Computed values

HgZn2Te3 in Imm2 was studied in HISS+SOC, where its computed smallest direct gap equals 1.320 eV.
The (001) surface of SrAl2TiO6 in C2/c (8.3 Å film) was studied in HSE06, where its computed smallest direct gap equals 4.164 eV.
Within HISS+SOC, the (11-20) surface of rhombohedral Mg2STe in R3m (t_film = 8.5 Å) is found to have a computed smallest direct gap of 3.454 eV.
The (001) surface of orthorhombic ZrLu2O5 in Cmcm (t_film = 10.7 Å) was studied in HSE06, where its computed smallest direct gap equals 4.600 eV.
The (001) surface of InNaSi2O6 clinopyroxene (t_film = 10.3 Å) was studied in HISS, where its computed smallest direct gap equals 3.889 eV.
The (010) surface of monoclinic Pb5SSe2Te2 in C2/m (t_film = 4.4 Å) was studied in HSEsol, where its computed smallest direct gap equals 1.905 eV.
Within HSEsol, tetragonal lanthanum tantalate in I41/a is found to have a computed smallest direct gap of 6.418 eV.
Within HSE06, SrAuSbTe3 in P21/m is found to have a computed smallest direct gap of 0.847 eV.
The (11-20) surface of rhombohedral Al3InSb4 in R3m (t_film = 11.1 Å) was studied in HSE06, where its computed smallest direct gap equals 1.474 eV.
Within HSE06, the (110) surface of cubic lithium magnesium nitride in F-43m (t_film = 5.3 Å) is found to have a computed smallest direct gap of 2.027 eV. When bulk LiMgN (alloy, Fm-3m) is measured, the band gap is 3.3 eV.
The (11-20) surface of rhombohedral SrBaCl4 in R-3m (t_film = 5.0 Å) was studied in HSE06, where its computed smallest direct gap equals 6.110 eV.
Within r2SCAN, the (100) surface of orthorhombic CsHO in Pnma (t_film = 4.4 Å) is found to have a computed smallest direct gap of 3.399 eV.
Within TASK, the (100) surface of KNa4I5 in Immm (9.2 Å film) (remark: doubtful: the result may have an error that comes from the set-up or the analysis) is found to have a computed smallest direct gap of 5.837 eV.
A 2D sheet of rhombohedral PtSn2S6 in R-3 (1 ML) was studied in sX-LDA, where its computed smallest direct gap equals 2.664 eV.
The (001) surface of AuSbS2 in P-1 (11.9 Å film) was studied in MGGAC, where its computed smallest direct gap equals 1.764 eV.
The (010) surface of monoclinic PbGe2F6 in C2/m (t_film = 6.9 Å) was studied in HISS+SOC (remark: doubtful: the cells may differ in a second way, such as a distortion that only some of them made, so their differences needn't come from the stated change), where its computed smallest direct gap equals 5.614 eV.